Within r2SCAN, tetragonal BaMgZnGa2 (I-4m2, #119) (-1% axial strain in the [110] direction) is found to have a volume of 24 Å³ per atom.
cubic AlB3N4 (P-43m, #215) (-1.5% axial strain in the [110] direction) was studied in r2SCAN, where its volume equals 7 Å³ per atom.
TaTi3C2N2 (I4/mmm) was studied in HISS, where its volume equals 10 Å³ per atom.
Within r²SCAN+D3(BJ), orthorhombic Ti5Sn (Cmmm, #65) is found to have a volume of 17 Å³ per atom.
Within r2SCAN, monoclinic Cu2SiTeS2 (Cc, #9) is found to have a volume of 20 Å³ per atom.
hexagonal CaInAsO (P6_3mc, #186) was studied in TPSSh, where its volume equals 21 Å³ per atom.
KZn2BS3Cl2 (R32) was studied in r2SCAN, where its volume equals 24 Å³ per atom.
tetragonal Al3PAs2 (I-4m2, #119) was studied in PBEsol, where its volume equals 22 Å³ per atom.
Within LDA, cubic HfMoV4 (F-43m, #216) is found to have a volume of 14 Å³ per atom.
In the lab, SeO2 (P42/mbc) shows a volume of 14.75 Å³/atom (286 K, diffraction). Within PET-OMAD-S (machine-learned potential), orthorhombic selenium(IV) oxide (Fdd2, #43) is found to have a volume of 14 Å³ per atom.
monoclinic NaLiZnSeS (Cm, #8) was studied in LDA+U, where its volume equals 18 Å³ per atom.
Within BLYP, Na2Pd3O4 (Immm) (+1% uniaxial strain along [001]) is found to have a volume of 13 Å³ per atom.
hexagonal tantalum diarsenide (P6_222, #180) (P = 10 GPa) was studied in HSE06, where its volume equals 16 Å³ per atom.
In experiments on unstrained NiCuSb2 (P-3m1), the volume is 18.26 Å³/atom (diffraction). Within PBEsol, trigonal NiCuSb2 (P-3m1, #164) ((11-20)-plane biaxial strain: -1%) is found to have a volume of 18 Å³ per atom.
Within PBEsol, tetragonal BaRu2Sn2 (I4/mmm, #139) is found to have a volume of 23 Å³ per atom.
As measured, LaScO3 (Pnma) has a volume of 13.31 Å³/atom (diffraction). Within PBEsol, rhombohedral lanthanum scandate (R-3, #148) is found to have a volume of 14 Å³ per atom.
Within PET-MAD-S 1.6 (machine-learned potential), triclinic PdAuCuSn (P-1, #2) is found to have a volume of 16 Å³ per atom.
tetragonal YGaO2S (P4mm, #99) was studied in HSE06, where its volume equals 15 Å³ per atom.
In experiments on Li2TeO3 (C2/m), the volume is 27.53 Å³/atom (diffraction). Li2TeO3 (P321) was studied in MACE-MPA-0 (machine-learned potential), where its volume equals 13 Å³ per atom.
Within PBEsol, orthorhombic Al4As3Sb (Pmm2, #25) (P = 4.5 GPa) is found to have a volume of 23 Å³ per atom.
monoclinic MgCd2SeTe2 (Cm, #8) (P = 4 GPa) was studied in PBEsol, where its volume equals 29 Å³ per atom.
Within BEEF-vdW, orthorhombic NbSbS (Immm, #71) is found to have a volume of 21 Å³ per atom.
Experimentally, Pd (Fm-3m) has a volume of 14.71 Å³/atom (diffraction). Within rSCAN, Pd (Fm-3m) is found to have a volume of 15 Å³ per atom.
monoclinic LuYTl2Te3S (Pm, #6) was studied in WC, where its volume equals 31 Å³ per atom.
Within AM05, Ba2SrAs2 (P-3m1) is found to have a volume of 36 Å³ per atom.
Within GAM, orthorhombic HfRhNiCu (Pmmm, #47) is found to have a volume of 14 Å³ per atom.
Within PET-OMat-S (machine-learned potential), CaBeSbH (P3m1) is found to have a volume of 17 Å³ per atom.
In experiments on NiWO4 (P2/c), the volume is 10.65 Å³/atom (diffraction). Within HSE06, wolframite nickel(II) tungstate (remark: not the ground state) is found to have a volume of 11 Å³ per atom.
Within HSEsol, monoclinic Pd4AuSn (C2/m, #12) (-1.5% axial strain in the [001] direction) is found to have a volume of 15 Å³ per atom.
When BaSe3 (P-421m) is measured, the volume is 28.15 Å³/atom (diffraction). Within PET-OMat-S (machine-learned potential), tetragonal barium triselenide (P-42_1m, #113) is found to have a volume of 30 Å³ per atom.
Within HSE06, CuInZrSe3 (P21/m) is found to have a volume of 25 Å³ per atom.
Within WC, orthorhombic MgSiPAs (I2_12_12_1, #24) is found to have a volume of 22 Å³ per atom.